Crystal, Symmetry, System, Functional, Remark, Volume [Å^3/atom], experimental value
Ba2Nb5O9, "P4/mmm, #123", +1.5% biaxial strain in the (100) plane, r2SCAN+D3(BJ)+SOC, -, 13.6, unstrained Ba2Nb5O9 (P4/mmm): volume = 13.29 Å³/atom (diffraction)
Bi3RuTi2O9, "C2/m, #12", -, DFT (PBEsol), -, 12.4, -
GaBN2, "P3m1, #156", +1% biaxial strain in the (0001) plane, DFT (LDA), -, 8.6, -
manganese metagermanate, "Cmcm, #63", -, rigid-ion Morse (force field), not the ground state, 9.8, MnGeO3 (Pbca): volume = 12.20 Å³/atom (diffraction)
Hf2ZrTiO8, "P-42m, #111", -, DFT (PBEsol), -, 10.6, -
BaSrScNbO6, "R3, #146", -, MACE-MPA-0 (machine-learned potential), -, 14.1, -
GeSe2, Pa-3, -, vdW-DF3-opt1, -, 24.6, -
thiourea (CH4N2S), "Pnma, #62", -, r2SCAN+D3(BJ), -, 10.4, volume = 11.27 Å³/atom (diffraction)
Pd3TeSSe4, P3m1, +1.5% biaxial strain in the (0001) plane, r2SCAN+D3(BJ), -, 20.2, -
MoRu5, "Cmmm, #65", -1% biaxial strain in the (001) plane, PET-OMat-S (machine-learned potential), -, 14.0, -
strontium stannate, "Imma, #74", at 7.5 GPa, hybrid DFT (HSE06), -, 12.7, SrSnO3 (Pnma) at ambient pressure: volume = 13.13 Å³/atom (diffraction)
Li4Sc3InTe8, "C2/m, #12", -, hybrid DFT (HSE06), -, 25.8, -